Calculated properties

ScAl₃O₆ [R3̄] / PBEsol / average volume per atom 9.7 A^3/atom
CuF₃ [R3̄c] / vdW-DF2 / average volume per atom 12.4 A^3/atom
Bi₂InTlO₈ [C2/m] / SevenNet-0 (machine-learned potential) / average volume per atom 16.7 A^3/atom
MoZr₅ [Cmmm] / r2SCAN / average volume per atom 21.9 A^3/atom
Sr₃Na₃AsSb₂ [P6̄2m], at 3 gigapascals / PBEsol / average volume per atom 27.4 A^3/atom
InKRb₂Br₄ [P2/m], -1% uniaxial deformation along [001] / PET-OMAD-S (machine-learned potential) / average volume per atom 37.2 A^3/atom
Hg₃BeTe₃S [R3m] / r2SCAN+SOC / average volume per atom 29.2 A^3/atom
rock salt NbC [Fm3̄m] / MEAM (force field) / average volume per atom 11.9 A^3/atom [measured: volume = 11.16 Å³/atom (diffraction)]